DFT results

With MACE-MPA-0 (machine-learned potential), we obtain for Co2NiCu3 in P-3m1 a lowest optical phonon frequency at Γ (imaginary shown as negative) of 60.86 cm^-1. With PBE, we obtain for CaRu2SnO6 in R32 a crystal density of 6.416 g/cm³, an average nearest-neighbour interatomic distance of 2.068 angstrom, a lattice parameter a of 5.605 angstrom, a c-axis lattice parameter of 13.04 angstrom and an average Sn-site bond length (3 nearest neighbors) of 2.268 angstrom. Measurements on Y2O3 (Ia-3) find a static permittivity of 15 (gate dielectric). With PBE, we obtain for Y2O3 in R-3c (-1.5% biaxial strain in the (0001) plane) a static dielectric constant κ of 15.9. With PBE, we obtain for a sheet of Bi2Se2Te an ionization potential of 5.96 eV. With r²SCAN0, we obtain for CSi2O6 in C2 a calculated VBM–CBM gap of 9.52 eV. With PBE, we obtain for rock-salt GaAs in Fm-3m an electronic density of states at the Fermi level N(EF) of 0.574 states/eV per atom and an average vF of 9.186 10⁵ m/s. Calculations on ZrTiTa2Si2 in Amm2 (at 6 GPa) with PBE yield a DOS within ~0.2 eV of EF of 0.825 states/eV per atom. Experimentally, unstrained AlAs (F-43m) has a band gap of 2.17 eV (300 K, indirect). With PBE0@PBE, we obtain for wurtzite AlAs (on the lattice of GaAs) a calculated VBM–CBM gap of 3.05 eV. In the lab, Ni7Zn6Ge2 (Fd-3m) shows a = 11.469 Å (filled Ni2Ti type, X-ray diffraction). With PBE, we obtain for Ni7Zn6Ge2 in Fd-3m a lattice parameter a of 11.51 angstrom. When Na3Sb (P63/mmc) at ambient pressure is measured, the volume is 29.48 Å³/atom (diffraction). Calculations on Na3Sb in Pmm2 (at 2 GPa) with r2SCAN yield an average volume per atom of 25.9 A^3/atom. With r2SCAN, we obtain for TaNbVN3 in P3m1 a DOS within ~0.4 eV of EF of 0.114 states/eV per atom. With r2SCAN, we obtain for AgIn in P-6m2 (+2.25% uniaxial strain along [11-20]) a DOS within ~0.2 eV of EF of 0.279 states/eV per atom, an average vF of 11.55 10⁵ m/s, a ΔE vs. the undeformed cell of 2.274 meV per atom and a tension-positive uniaxial stress of 0.534 GPa.